DFT results

[r²SCAN+rVV10] In2MoO6 (space group P42/mnm, No. 136): average volume per atom = 12.2 Å3/atom
[r²SCAN+rVV10] cobalt(II) telluride (space group F-43m, No. 216): average volume per atom = 25.7 Å3/atom
[r²SCAN+rVV10] Cs2InCl5 (space group P4/mmm, No. 123): average volume per atom = 34.4 Å3/atom
[r2SCAN] ScAl2Si (space group P4/mmm): average volume per atom = 16.4 Å3/atom
[HSE06] Li3Ti2V3O10 (space group P-1, No. 2): average volume per atom = 10.2 Å3/atom
[r²SCAN+rVV10] cubic tin telluride: average volume per atom = 31.9 Å3/atom [expt.: volume = 31.55 Å³/atom (diffraction)]
[r2SCAN] Pr3TlN (space group Pm-3m): average volume per atom = 26.2 Å3/atom
[r²SCAN+rVV10] TiNb3O6 (space group R-3, No. 148): average volume per atom = 13.0 Å3/atom
[HSE06] Ca2InAsN4 (space group Pmn21): average volume per atom = 15.2 Å3/atom
[r2SCAN] Ruddlesden-Popper K3Zn2F7: average volume per atom = 14.4 Å3/atom [expt.: volume = 14.54 Å³/atom (diffraction)]
[r2SCAN] V64AgAl31C32 (space group P-6m2): average volume per atom = 11.8 Å3/atom
[HSEsol] Mg8HgCd15Se16S8 (space group P1, No. 1): average volume per atom = 26.0 Å3/atom
[r2SCAN] Sc16Co24NiIr7 (space group C2/m): average volume per atom = 14.3 Å3/atom
[LDA] Ta2V3C4 (space group C2/m, No. 12): average volume per atom = 10.2 Å3/atom
[r2SCAN] Zr8Al32C32O (space group P3m1, No. 156), no spin: average volume per atom = 11.7 Å3/atom
[r2SCAN] ZrNi4In (space group F-43m, No. 216): average volume per atom = 13.4 Å3/atom